Calculated properties

## orthorhombic niobium vanadium oxide (NbVO₅) (Pmn2₁, #31), (100) face, 9.3-Å-thick slab
PBE results
ionization potential: 6.75 eV

## Ta2O5 (Cmmm), (100) surface, 5.8 Å film
HSE06@PBE results
calculated band gap: 4.14 eV
lab value: bulk Ta2O5 (phase not stated): band gap 4.0 eV

## WMoS2Se2 (P3m1), Ta substituting for W, 1 in 4
vdW-DF-C09 results
remark: doubtful: it includes the strain energy of another functional's geometry
substitution energy: -0.81 eV

## monoclinic mercury zinc telluride (HgZn₅Te₆) (Cm, #8)
PBEsol results
lowest zone-centre optic mode frequency (negative when imaginary): 33.36 cm^-1

## tetragonal ordered Hf₀.₅Zr₀.₅O₂ (I4₁/a, #88), neutral interstitial Hf (Hfᵢ), 24-atom supercell
r²SCAN results
maximum host-atom displacement: 2.466 Å

## monoclinic Pt₆Ni₂GeSi₃ (Pm, #6)
PET-OMat-S (machine-learned potential) results
remark: doubtful: the cell and its end members may not have kept one structure
alloy formation enthalpy from the Pm parent compounds Ni₈GeSi₃ and Pt₈GeSi₃: 15.19 meV atom⁻¹

## C54 TiSi₂ (Fddd, #70), (110) face, 8.2-Å-thick slab
PBE results
remark: doubtful: it includes the strain energy of another functional's geometry
surface energy: 2.20 J m⁻²

## cubic RuBaO₃
HSE06 results
remark: doubtful
net spin moment: 0.43 μ_B/atom
lab value: saturation moment per atom 0.16 μB (3C cubic perovskite)

## monoclinic ordered Ge₀.₅Si₂.₅N₄ (Pm, #6), Al-on-Si substitution (AlSi) (site 4 of 5), dopant: Al, 20%
PBEsol results
lattice parameter along the a axis: 7.736 Å
cell parameter along the b axis: 2.962 Å
c-axis lattice parameter: 7.790 Å
average nearest-neighbor distance at the 4-coordinate dopant site: 1.822 Å
ΔV/V (per-atom volumes): 3.349 %

## tetragonal ordered Ge₀.₅Si₀.₅O₂ (P4̄2₁m, #113), (001) face, 11.2-Å-thick slab
revPBE results
ionization potential: 6.14 eV

## trigonal AlGa₂PAs₂ (P3m1, #156), (112̄0) face, 7.9-Å-thick slab
PBE+D3(BJ) results
remark: doubtful: it includes the strain energy of another functional's geometry
surface energy: 0.90 J m⁻²

## rhombohedral ordered ZnS₀.₅Se₀.₅ (R3m, #160), neutral antisite S on the Se sublattice (SSe), 28-atom supercell
HSE06@PBE results
calculated max. energy gap near E_F: 2.671 eV
calculated ε(lowest unoccupied) − ε(highest occupied): 2.671 eV

## monoclinic SnGeSSe₃ (Pm, #6)
SCAN results
remark: doubtful
electron effective mass: 0.45 m_0

## scheelite-type ReAgO₄
r²SCAN results
lattice parameter along the a axis: 5.361 Å
c-axis lattice parameter: 11.57 Å
D_calc: 7.151 g/cm^3
nearest-neighbor distance averaged over all atoms: 1.875 Å
closest atom–atom distance: 1.751 Å
lab value: a = 5.372, c = 11.793 Å (297 K, diffraction), density 7.05 g/cm³ (298 K)

## HfCoNiSi2 (I-4m2), Pd substituting for Co, 1 in 5
PBEsol results
remark: doubtful
net spin magnetic moment per cell: 2.185 μ_B

## α-cristobalite GeO2 (P41212), (001) surface, 5.4 Å film
PBE+D3(BJ) results
calculated band gap: 2.32 eV
lab value: bulk GeO2 (rutile, P42/mnm): band gap 4.68 eV (10 K, optical absorption)

## monoclinic Ga₆Te₄SeS (Cm, #8)
r²SCAN+D3(BJ) results
mean atomic volume: 28.5 Å3/atom

## LaScAlGaO6 (R3)
AM05 results
remark: doubtful
electron effective mass: 3.32 m_0

## cubic platinum tin selenide (PtSnSe) (P2₁3, #198), (001) face, 12.7-Å-thick slab
PBE results
nearest-neighbor distance averaged over all atoms: 2.547 Å
separation of the film's two opposite outermost atomic planes: 11.08 Å
closest atom–atom distance: 2.436 Å

## trigonal Au₂CuSn₃ intermetallic (P3̄m1, #164)
SevenNet-0 (machine-learned potential) results
heat of formation: -0.15 eV per atom

## Zr3TiN2 (Amm2), neutral N vacancy (next to 2 Ti and 4 Zr), 24-atom cell, from the pure elements
r²SCAN results
remark: doubtful: it includes the strain energy of another functional's geometry
ΔE_f: 4.32 eV

## Rh
rev-vdW-DF2 results
density of states within about 0.2 eV of the Fermi energy: 1.341 states/eV per atom
average band velocity magnitude at E_F: 6.021 10⁵ m/s

## orthorhombic magnesium cadmium zinc oxide (MgCdZn₂O₄) (Amm2, #38), (010) face, 7.8-Å-thick slab
MACE-MPA-0 (machine-learned potential) results
surface energy: 2.01 J m⁻²

## trigonal S (P3₂21, #154), substitutional Se impurity (SeS), on 1 of 27 sublattice sites
PBEsol results
remark: doubtful: it includes the strain energy of another functional's geometry
substitution energy: 0.20 eV